TiGeO4 (F-43m) | rigid-ion Morse (force field) | V/N 22.0 Å³/atom
monoclinic Al4SiO8 (C2/m), P = 1.5 GPa | mBJ (remark: doubtful) | reciprocal of the direction-averaged inverse hole effective mass 5.911 m₀
tetragonal lead bismuth niobium oxide Pb2BiNbO6 (P4/mmm) | DFT (PBEsol) | V/N 15.0 Å³/atom
tetragonal lead tin niobium oxide Pb2SnNbO6 (P4/mmm) | DFT (LDA) | ΔHf -1.99 eV per atom
orthorhombic BiSbO4 (Cmmm), under biaxial strain of +0.8% in the (001) plane | MACE-MPA-0 (machine-learned potential) | V/N 14.9 Å³/atom; vs experiment: unstrained BiSbO4 (C2/c): volume = 12.86 Å³/atom (293 K, diffraction)
orthorhombic strontium lead copper oxide SrPbCuO3 (Imm2), P = 2.5 GPa | MACE-MPA-0 (machine-learned potential) | V/N 14.9 Å³/atom
trigonal lead zirconium nitride PbZrN2 (P3m1) | PET-OMAD-S+D3(BJ) (machine-learned potential) | V/N 18.6 Å³/atom
chromium telluride CrTe2, 2D form, uniaxial ε = +1.6% along the shortest lattice translation | DFT (PBEsol) | D(E) averaged from about 0.2 eV below to about 0.2 eV above EF 0.629 states/eV per atom | near-EF spin polarization 70.48 % | maximum atom-resolved spin moment 2.470 μB | energy relative to the unstrained structure 1.001 meV/atom | uniaxial membrane stress (negative in compression) 0.676 N/m
LiEuIr (Pnma) | PBE+U | magnetic moment 2.31 μB/atom
tetragonal mercury zinc telluride HgZnTe2 (P-4m2), under biaxial strain of +1.5% in the (110) plane | PET-OMat-S (machine-learned potential) (remark: without LO-TO splitting) | highest Γ-point phonon frequency 156 1/cm
CsRbBa2I6 (P4/mmm), at 2 GPa | DFT (PBEsol) | calculated direct gap Eg,dir 3.482 eV
rhombohedral indium gallium zinc oxide InGaZnO4 (R3m), under biaxial strain of -0.8% in the (0001) plane | r2SCAN+rVV10 | calculated Eg 1.75 eV; vs experiment: unstrained InGaZnO4 (R-3m): band gap = 3.5 eV (single crystal)